Simulation summary

[CHGNet 0.3.0+D3(BJ) (machine-learned potential)] tetragonal perovskite BaO₃Ti, biaxially strained by +2% in the (001) plane: energy relative to the unstrained cell = 8.102 meV/atom, mean in-plane stress, positive in tension = 4.669 GPa
[DFT (PBEsol)] Mn₂O₄S (No. 13), lattice fixed to that of Zn₂SO₄: largest spin moment on one atom = 4.349 μB
[DFT (PBEsol)] MgMn₄S₆ (No. 148), biaxially strained by -3.6% in the (0001) plane: net magnetic moment = 0.02 μB per atom
[EAM (force field)] MgPb (No. 51), -1% uniaxial strain parallel to [010] (remark: doubtful: it relaxed to a cell whose proportions differ from the given one's by over 8%): volume = 25.6 Å³ per atom
[HSEsol] NbN (I41md): calculated band gap = 0.87 eV [measured: NbN (Fm-3m): band gap = 0 eV (a metal, no gap)]
[DFT (PBE)] rhombohedral AgBiSe2 (R-3m), -1.2% biaxial strain in the (11-20) plane: volume = 25.0 Å³ per atom [measured: unstrained AgBiSe2 (R-3m): volume = 24.77 Å³/atom (diffraction)]
[DFT (PBEsol)] Ag₂BaS₂ (No. 164) (remark: doubtful): static dielectric constant = 15.3
[r2SCAN meta-GGA] InGa2P2Sb (I-4m2): lowest optical phonon at the zone centre (negative if imaginary) = 62.75 cm⁻¹
[DFT (PBEsol)] CNTa₂ (No. 187): density = 14.73 g/cm³, mean distance to the nearest neighbour = 2.228 Å
[DFT (PBEsol)] CuPt-ordered InGaP2 (R3m), +1.5% uniaxial strain along [0001], other dimensions held: hole mass (harmonic mean over directions) = 0.147 m_e, energy relative to the unstrained cell = 2.190 meV/atom, uniaxial stress, positive in tension = 2.177 GPa
[PW91] CoOPtSe (No. 160): mean Fermi velocity = 2.877 10⁵ m/s
[r2SCAN meta-GGA] AlTi (No. 129): density of states within about 0.2 eV of the Fermi level = 0.927 states/eV per atom, mean Fermi velocity = 2.973 10⁵ m/s
[DFT (PBEsol)] AgLiMn2O4 (Pmm2), on the lattice of NaLiMn2O4: largest spin moment on one atom = 3.600 μB
[DFT (PBEsol)] MoN₄Nb₂Zr (No. 164), biaxially strained by +2% in the (112̄0) plane: density of states within about 0.2 eV of the Fermi level = 0.361 states/eV per atom, mean in-plane stress, positive in tension = 12.46 GPa
[PET-MAD-S 1.6 (machine-learned potential)] rhombohedral Bi (No. 166): volume = 36.8 Å³ per atom [measured: volume = 34.99 Å³/atom (4 K, diffraction)]
[PBE+D3(BJ)] TiReS2Te2 (P-6m2): density of states within about 0.2 eV of the Fermi level = 0.703 states/eV per atom, spin polarisation near the Fermi level = 25.71 %, largest spin moment on one atom = 0.394 μB
[DFT (PBE)] AlCoMnSi (No. 216), uniaxially strained by +1.5% along [111], zero transverse strain: calculated band gap = 0.00 eV
[DFT (PBE)] Bi₂Pd₃S₂ (No. 12): mean distance from the Pd site to its 2 nearest neighbours = 2.355 Å
[DFT (PBE)] Cd2SSe (P3m1), -0.75% uniaxial strain along [0001] (remark: without LO-TO splitting): highest zone-center phonon frequency = 249 cm⁻¹
[SevenNet-l3i5 (machine-learned potential)] ordered AlAs₀.₅Sb₀.₅ (No. 115), -2% uniaxial strain parallel to [100]: energy relative to the unstrained cell = 2.124 meV/atom, uniaxial stress, positive in tension = -1.282 GPa
[DFT (PBE)] ordered Sc₀.₅In₀.₅N (No. 166), biaxially strained by +2% in the (0001) plane: lattice constant a = 3.351 Å, lattice constant c = 15.60 Å, density = 6.164 g/cm³, mean distance to the nearest neighbour = 2.312 Å, shortest distance from In to its first shell of neighbours = 2.372 Å, longest distance from In to its first shell of neighbours = 2.372 Å
[DFT (PBE)] FeB4 (Pnnm), +3% biaxial strain in the (010) plane: density of states within about 0.2 eV of the Fermi level = 0.313 states/eV per atom
[GFN1-xTB (tight binding)] GeN₈Si₄Sn (No. 6), uniaxially strained by +3% along [001], zero transverse strain: calculated smallest direct gap = 1.657 eV
[DFT (PBE)] Ga₄Ni₄SmTm₂ (No. 71): volume = 17.1 Å³ per atom